Simulation summary

[r2SCAN+D3(BJ)] HfTi2Te6 (P-31m), +2.4% biaxial strain in the (0001) plane: unit-cell parameter a = 6.828 Å, cell parameter along the c axis = 6.504 Å, D_calc = 6.575 g/cc, average nearest-neighbour interatomic distance = 2.808 Å, minimum first-shell coordination distance d_min of Hf = 2.866 Å, largest Hf–ligand distance in the first coordination shell = 2.866 Å
[DFT (PBEsol)] MgZn2 (C2/c), +1.5% biaxial strain in the (001) plane: DOS within ~0.2 eV of EF = 0.261 states/eV per atom, elastic strain energy = 1.588 meV atom⁻¹
[HSE06 hybrid DFT] USn (Pm-3m): enthalpy of formation = -0.3 eV atom⁻¹
[DFT (PBEsol)] DyPdAl2 (Cmcm): enthalpy of formation = -0.8 eV atom⁻¹
[PBEsol+DMFT] Ca2FePbO6 (I4/m), lattice fixed to that of Sr2FePbO6: computed band gap = 0.0 eV
[vdW-DF3-opt1] TaPd (R-3m): enthalpy of formation = -0.2 eV atom⁻¹
[DFT (PBEsol)] Mo3Mn2 (P4/mmm): enthalpy of formation = 0.1 eV atom⁻¹
[HISS] C5H5BrClN (Pca21), 0.5 GPa: effective mass of electrons = 2.68 m0
[rVV10] HfZr3Se12 (Cm), uniaxial strain ε = +1.5% along [010]: average volume per atom = 25 Å^3/atom
[mBEEF] La2Rh4GaAl3 (P-4m2): average volume per atom = 19 Å^3/atom
[DFT-LDA] C6H10F6N2Si (P2/c), at 4 GPa: effective mass of electrons = 1.67 m0
[HSE06 hybrid DFT] sodium yttrium oxide (NaYO2) (R-3m): computed minimum vertical band gap = 6.001 eV
[MACE-MPA-0 (machine-learned potential)] IrCo5Pt2 (Amm2): wavenumber of the lowest-lying optical phonon at the Brillouin zone centre (negative if imaginary) = 75.75 cm-1
[r2SCAN meta-GGA] BaCu2S2 (I4/mmm), uniaxial strain ε = -0.75% along [110]: unit-cell parameter a = 3.881 Å, cell parameter along the c axis = 12.65 Å, D_calc = 5.726 g/cc, average nearest-neighbour interatomic distance = 2.561 Å, minimum first-shell coordination distance d_min of Ba = 3.253 Å, largest Ba–ligand distance in the first coordination shell = 3.279 Å [lab value: unstrained BaCu2S2 (I4/mmm): a = 3.91 Å]
[optB88-vdW] In3Ga3P5As (P3m1), -1% uniaxial strain along [1-100]: computed minimum vertical band gap = 0.519 eV
[PBEsol+U] anatase titanium dioxide, under biaxial strain of +1% in the (001) plane: elastic strain energy = 2.153 meV atom⁻¹, average in-plane normal stress (+ tensile, − compressive) = 3.027 GPa